Calculated properties

According to GGA-PBEsol, Mn incorporated on the Ta sublattice in cubic Ta3Co (Pm-3n) (on 1 of 24 sublattice sites) has a density of states N(E) averaged over approximately EF ± 0.4 eV of 0.843 states/eV per atom, a spin polarisation near the Fermi level of 1.36 %, a total spin magnetic moment of the cell of 1.51 μ_B and a maximum site-projected spin moment of 1.432 μ_B. According to GGA-PBEsol, Pb incorporated on the Si sublattice in trigonal SrPt2CuSi2 (P-3m1) (on 1 of 8 sublattice sites) (remark: doubtful: it relaxed to a cell whose proportions differ from the given one's by over 8%) has a ΔE_sub of 1.51 eV. According to SCAN+rVV10, tetragonal La2Pd5P2 (P4/mmm) has a density of states N(E) averaged over approximately EF ± 0.4 eV of 0.285 states/eV per atom. According to r²SCAN, a neutral O vacancy (5-fold site) in Sr3Cr2O8 (R-3m) (26-atom cell) has an average outward relaxation of the first-neighbor shell around the defect of 0.889 Å and a maximum displacement of a host atom from its unrelaxed position of 0.889 Å. At the MACE-MPA-0 (machine-learned potential) level, a neutral Sc vacancy in ScAu4 (C2/m) (30-atom cell, Sc-rich) shows an E_form of 3.04 eV. According to optB88-vdW, the (10-10) facet of hexagonal TaAu5 (P-62m) (12.8 Å thick film) has an electron work function of 5.20 eV. According to r²SCAN+D3(BJ)-ATM, a nanosheet of orthorhombic BiNO4 (Aem2) (2-layer) has an electron affinity (EA) of 5.14 eV. At the GGA-PBEsol level, monoclinic Cs2Cd2OSe2 (C2/m) shows a harmonic average of the effective mass of holes over crystal directions of 0.608 m_0, a shear modulus (VRH average) of 13.70 GPa, a polycrystalline Young's modulus (Hill) of 34.74 GPa, a Poisson's ratio (Hill) of 0.268 and a longitudinal sound speed in the polycrystalline material of 2.795 km s⁻¹. At the GGA-PBEsol level, the (001) facet of orthorhombic MgRh2Si (Cmcm) (10.5 Å thick film) shows a computed energy band gap of 0.00 eV. At the SevenNet-0 (machine-learned potential) level, monoclinic Sr2ScBiO6 (P21/c) shows a shear modulus (VRH average) of 61.80 GPa, a polycrystalline Young's modulus (Hill) of 158.4 GPa, a Poisson's ratio (Hill) of 0.282, a longitudinal sound speed in the polycrystalline material of 5.787 km s⁻¹, a transverse elastic wave velocity in the polycrystal of 3.190 km s⁻¹ and a θD from elastic constants of 435.4 K. Measurements on SnO2 (Pbcn) find a band gap of 3.74 eV (film, optical transmission). At the DSH level, alpha-PbO2-type SnO2 (Pbcn) shows a computed energy band gap of 4.15 eV. At the r²SCAN level, S incorporated on the Se sublattice in rhombohedral Ni3In2Se2 (R-3m) (on 1 of 8 sublattice sites) shows a density of states N(E) averaged over approximately EF ± 0.4 eV of 0.469 states/eV per atom. According to r²SCAN, the (11-20) surface of Cd3ZnS2Te2 (P3m1) (10.7 Å film) has a surface formation energy of 0.25 J/m^2. According to BLYP, a neutral vacancy on the As sublattice (next to 1 B and 3 Ga) in trigonal GaBAs2 (P3m1) (periodic cell with 36 atoms) (remark: doubtful) has a total spin magnetic moment of the cell of 0.247 μ_B and a maximum site-projected spin moment of 0.112 μ_B. At the HSE level, monoclinic Nb4Au (C2/m) shows a density of states N(E) averaged over approximately EF ± 0.2 eV of 0.722 states/eV per atom. At the r²SCAN level, a neutral vacancy on the F sublattice in tetragonal Sr2ScO3F (P4/nmm) (28-atom simulation cell, with respect to the elemental phases) shows an E_form of 6.55 eV. At the GGA-PBEsol level, tetragonal Ru2CuAl (P4/mmm) shows a density of states N(E) averaged over approximately EF ± 0.4 eV of 0.888 states/eV per atom. According to HSE03, the (100) facet of tetragonal PbSnSe2 (P4/nmm) (8.5 Å thick film) has a computed energy band gap of 1.02 eV. At the LDA level, tetragonal BaCa (P4/nmm) shows a density of states N(E) averaged over approximately EF ± 0.2 eV of 1.252 states/eV per atom and an average electron speed at the Fermi level of 2.076 10⁵ m/s. At the SOGGA level, Li8Te3SeO16 (P2) (remark: doubtful: it includes the strain energy of another functional's geometry) shows an E_form of -1.56 eV/atom. According to GGA-PBEsol, a neutral vacancy on the Ga sublattice (site 2 of 3) in monoclinic Ga3Al2As4Sb (Cm) (30-atom simulation cell, with respect to the elemental phases) has an E_form of 3.23 eV. According to TM, the (100) facet of tetragonal BaGaSbF (P4/nmm) (4.8 Å thick film) has an electron work function of 3.58 eV. At the HSE level, a neutral vacancy on the Cl sublattice in triclinic Ba2NiTe4O10Cl2 (P-1) (periodic cell with 38 atoms) shows a maximum displacement of a host atom from its unrelaxed position of 0.322 Å. According to GGA-PBEsol, Al substituting for S in InS (Pnnm) (1 in 16) has a ΔE_sub of 2.71 eV.